Computed values

When diantimony triselenide (P1̄, #2) is calculated with DSH, the calculated band gap is 1.65 eV. Experimentally, Sb2Se3 (orthorhombic, Pnma) has a band gap of 1.2 eV (0 K, approximate).

We ran HSE on FeCrV₄ (P4/mmm, #123) ((001) biaxial strain, ε = +1%) and found that its calculated band gap is 0.00 eV.

We ran GW (G0W0@r2SCAN) on chalcopyrite zinc silicon nitride (at 10 gigapascals) and found that its calculated band gap is 4.87 eV.

We ran GGA-PBEsol on HgPdYGe₂ (I4̄m2, #119) and found that its calculated band gap is 0.00 eV.

We ran mBJ on CdZn3S3Te (Cm) (+3% uniaxial strain along [100]) and found that its calculated band gap is 1.43 eV.

We ran sX-LDA on AuCaSb (P6₃mc, #186) (uniaxial [11̄00] strain of +2.4%) and found that its calculated band gap is 0.00 eV.

When ordered Ga₀.₁₂₅Al₀.₈₇₅N (P3m1, #156) is calculated with r²SCAN, the calculated band gap is 4.09 eV.

When NbTiPb₂O₆ (P4/mmm, #123) ((001) biaxial strain, ε = +2%) is calculated with SCAN+rVV10, the calculated band gap is 0.00 eV.

When SnCuAs₂ (I4̄2d, #122) is calculated with r²SCAN, the calculated band gap is 0.00 eV.

When α-trisilicon tetranitride (P31c, #159) is calculated with WC, the calculated band gap is 4.60 eV. In the lab, Si3N4 (P31c) shows an optical gap of 5.6 eV (powder, diffuse reflectance edge).

We ran HSE on NiAgTe₂ (R3̄m, #166) and found that its calculated band gap is 0.00 eV.

We ran rVV10 on 1T-vanadium(IV) selenide (uniaxial [0001] strain of +2%) and found that its calculated band gap is 0.00 eV.